Simulation summary

We ran DFT-r2SCAN on monoclinic C₃Nb₂Ti₂ [C2/m] (on the lattice of W2Nb2C3) and found that its calculated E_gap is 0.0 eV.
When tetragonal Ba₂Ni₃P₈Pt [P4̄m2] is calculated with DFT (LDA), the calculated E_gap is 0.0 eV.
When SrBr2 [R-3m] is calculated with r2SCAN0, the calculated E_gap is 6.5 eV.
We ran GW (G0W0@PBEsol) on C7H3F2N [P21/m] (at 6 GPa) and found that its calculated E_gap is 5.2 eV.
When orthorhombic CaMgO₁₀W₄ [Amm2] (on the lattice of CaMgV4O10) is calculated with vdW-DF-cx, the calculated E_gap is 0.0 eV.
When orthorhombic Al₂AuPd₆ [Fmmm] is calculated with DFT-HSE06, the calculated E_gap is 0.0 eV.
When monoclinic As₂Cs₄CuIn [C2/m] is calculated with DFT-PBEsol, the calculated E_gap is 0.0 eV.
When triclinic C₁₇H₁₅NO₄ [P1] (at 6 GPa) is calculated with DD-RSH-CAM, the calculated E_gap is 4.2 eV.
When tetragonal CRhY [P4₂/mmc] (on the lattice of YCoC) is calculated with r2SCAN+rVV10, the calculated E_gap is 0.0 eV.
We ran revTPSS on 1T-PdSe2 [P-3m1] (+2.4% uniaxial strain along [0001], other dimensions held) and found that its calculated E_gap is 0.0 eV. In experiments on unstrained PdSe2 (layered pentagonal, Pbca), the band gap is 0.5 eV (optical transmission and reflection).
When CoPtPd2 [I-4m2] is calculated with DFT-PBEsol, the calculated E_gap is 0.0 eV.
We ran PBEsol+SOC on rhombohedral NaSbSe₂ [R3̄m] and found that its calculated E_gap is 0.5 eV. When NaSbSe2 (Fm-3m) is measured, the band gap is 1.3 eV (298 K, approximate).
We ran DFT-HSE06 on orthorhombic GaInSe₂ [Imma] and found that its calculated E_gap is 0.0 eV.
We ran DFT-PBEsol on CoFe [C2/m] (-1.5% biaxial strain in the (001) plane) and found that its calculated E_gap is 0.0 eV. In experiments on unstrained CoFe (phase not stated), the band gap is 0 eV (metallic, no gap).
When monoclinic Bi₃NiPt [P2₁/m] (-1.5% uniaxial strain along [001]) is calculated with DFT-HSE06, the calculated E_gap is 0.0 eV.
We ran DFT-r2SCAN on triclinic Ag₂BiGaSe₄ [P1] (Cm order) (remark: doubtful: the cells may differ in a second way, such as a distortion that only some of them made, so their differences needn't come from the stated change) and found that its calculated E_gap is 0.0 eV.
We ran DFT-PBEsol on rhombohedral BaBiO₆ScSr [R3] and found that its calculated E_gap is 2.0 eV.
We ran optB88-vdW+U on rhombohedral CaCrF₆ [R3̄m] (on the lattice of SrCrF6) and found that its calculated E_gap is 0.0 eV.
When trigonal Ag₂C₂O₆Pb [P3̄] is calculated with DFT-HSE06, the calculated E_gap is 4.3 eV.
We ran DFT-r2SCAN on Y2H2FBr3 [P3m1] and found that its calculated E_gap is 4.1 eV.
When alpha-nitrogen (N) (started as Pa-3) is calculated with GW (G0W0@HSE06), the calculated E_gap is 14.1 eV. In the lab, N2 (Pa-3) shows an optical gap of 8.5 eV (film, 6 K, VUV absorption).
We ran PBE0-1/3 on triclinic C₁₂H₁₀CuN₁₂ [P1̄] (-0.75% biaxial strain in the (001) plane) and found that its calculated E_gap is 5.7 eV.
We ran r2SCAN+rVV10+SOC on monoclinic Ir₂SSeSn₂ [Pc] (-2.4% biaxial strain in the (010) plane) and found that its calculated E_gap is 0.6 eV.
We ran DFT-r2SCAN on triclinic Ir₆NiRh₄Ru [P1̄] and found that its calculated E_gap is 0.0 eV.
We ran AM05 on hexagonal Ge₂Ni₆Si [P6̄2m] and found that its calculated E_gap is 0.0 eV.
When tetragonal In₂Se₄SnZn [I4̄2m] is calculated with DFT-PBEsol, the calculated E_gap is 0.0 eV.
When vacancy-ordered double perovskite Cs2PtCl6 [Fm-3m] (+1.6% uniaxial strain along [110], other dimensions held) is calculated with WC, the calculated E_gap is 1.8 eV. In experiments on unstrained Cs2PtCl6 (Fm-3m), the optical gap is 2.16 eV (powder).
We ran DFT-r2SCAN on rhombohedral Cu₂Li₂Pd [R3̄m] (on the lattice of PdCu2Zn2) and found that its calculated E_gap is 0.0 eV.
We ran DFT-PBEsol on SrIrPb [P4/nmm] (at 4 GPa) and found that its calculated E_gap is 0.0 eV.
When hexagonal AsHfPTi [P6₃mc] is calculated with DFT-HSE06, the calculated E_gap is 0.0 eV.
We ran DFT-PBEsol on tetragonal BMn [I4₁/amd] and found that its calculated E_gap is 0.0 eV. Experiment gives BMn (Pnma) a band gap of 0 eV (a metal, no gap).
We ran GW (G0W0@r2SCAN) on SiGe [P-6m2] (-0.75% biaxial strain in the (10-10) plane) and found that its calculated E_gap is 1.0 eV. As measured, Si0.5Ge0.5 (alloy, amorphous) has an optical gap of 1.43 eV (film, hydrogenated a-Si,Ge:H, about 50 at.% Ge, magnetron sputtered, Tauc plot).